## BaPdIrO$_{6}$ in P312
r2SCAN shifted to the HSE06 gap results
refractive index perpendicular to the c axis at 589 nm: 3.20
RI at 589 nm (along c): 2.84

## La$_{3}$Ni$_{4}$Sb$_{4}$ in Immm
r²SCAN results
mean Bader atomic volume of lanthanum: 22.9 Å3
mean Bader atomic volume of nickel: 17.0 Å3
mean Bader atomic volume of antimony: 27.4 Å3

## ordered Sr$_{0.5}$Ca$_{2.5}$Sb$_{2}$ in C2/m
r2SCAN+rVV10 shifted to the HSE06 gap results
n(0): 2.90
high-frequency dielectric constant: 8.43
index of refraction at 589 nm: 3.53
birefringence Δn at long wavelengths: 0.152
double refraction for 589 nm light: 0.404
E$_{onset}$ (direct absorption, α = 1/μm): 1.44 eV

## C22H30FeO4 in P-1
r2SCAN+rVV10 results
E$_{form}$: -0.21 eV per atom

## Sc$_{3}$Am(BO$_{3}$)$_{4}$ in C2
r²SCAN results
hole effective mass along [10$\bar{1}$]: 48 m_e

## epsilon-iron oxyhydroxide in Pmn2$_{1}$
HSE06 results
largest magnitude of the magnetisation integrated over one Fe-centred atomic sphere: 3.96 μB
experiment: FeO(OH) (Pnma): ordered moment 3.8 μB (powder, for Fe, quoted from Bocquet and Kennedy)

## CaSn5Br12 in C2/m
r2SCAN+rVV10 results
E$_{form}$: -1.03 eV per atom

## CsBaNbS4 in P21/m
r2SCAN+rVV10 shifted to the HSE06 gap results
refractive index at 589 nm approximately along c*: 2.25
RI at 589 nm (along b): 2.31
principal refractive index at 589 nm (8° from a): 2.34